At the r2SCANh level, Zn8Ge6IrNbO24 (P-1) shows a calculated E_gap of 1.72 eV. According to r2SCAN+rVV10, Cs8TlPb8Br23 (Cm) has a crystallographic density Dx of 4.98 g/cc, a signed distance to the hull of all other phases (positive above) of 70 meV/atom and a cohesive energy Ec of 3.07 eV/atom. At the DFT-r2SCAN level, the (010) surface of CaSn (Cmcm) shows a surface energy of 0.44 J m-2. At the r2SCAN+rVV10 level, ZnSe (P3) shows an atomic volume of 23.1 Å3/atom. When ZnSe (F-43m) is measured, the volume is 22.76 Å³/atom (diffraction). At the DFT-r2SCAN level, a (01-1) slab of SrCeGd11Cu3O24 (P-1) (remark: may be polar) shows a surface energy of 1.04 J m-2. At the r2SCAN+U level, FeGaCrO4 (Imma) shows a bulk modulus B of 192 GPa. At the DFT-r2SCAN level, RbCu2I3 (Cmcm) shows a crystallographic density Dx of 4.73 g/cc, a signed distance to the hull of all other phases (positive above) of 9 meV/atom and a cohesive energy Ec of 2.76 eV/atom. According to r2SCAN+rVV10, Rb3CoSe3 (Cmce) has a crystallographic density Dx of 3.91 g/cc, a signed distance to the hull of all other phases (positive above) of 23 meV/atom and a cohesive energy Ec of 3.23 eV/atom. At the r2SCAN+U, scaled to measurement level, Zn4TiGe2SiN8 (P2) shows a photoluminescence (PL) emission energy of divalent manganese from r2SCAN with a Hubbard U correction of 1.97 eV. According to DFT-HSE06, Sr6Mn2TiGe3O18 (P3m1) has a calculated direct band gap of 2.75 eV. At the r2SCAN+rVV10 level, Cs2MgGeTe4 (Fddd) shows a crystallographic density Dx of 4.34 g/cc, a signed distance to the hull of all other phases (positive above) of 78 meV/atom and a cohesive energy Ec of 2.99 eV/atom. At the DFT-r2SCAN level, Ta2Co2GeSi (I-42d) shows a shear modulus μ of 121 GPa and a Young modulus of 305 GPa. At the DFT-r2SCAN level, Gd2Fe2I (P6_3/mmc) (remark: the magnetic order is undecided) shows a largest site-resolved magnetic moment of 7.36 μB, a magnetisation μ0M of 1.10 T, a Fermi-level spin polarization magnitude of 48 % and an energy gain of the FM state over the most stable alternative spin configuration of -142 meV per magnetic atom. At the r2SCAN+U, scaled to measurement level, Ag2Mg3Cd2I12 (P2/m) (ion: Mn2+) shows a photoluminescence (PL) emission energy of divalent manganese from r2SCAN with a Hubbard U correction of 1.82 eV. At the DFT-r2SCAN level, a (100) slab of TaNb2O6 (P4_2/mnm) (remark: perhaps lowered by a distortion) shows a surface energy of 1.17 J m-2. At the DFT-HSE06 level, Bi2O2(SO3) (P1) shows a calculated E_gap of 3.22 eV.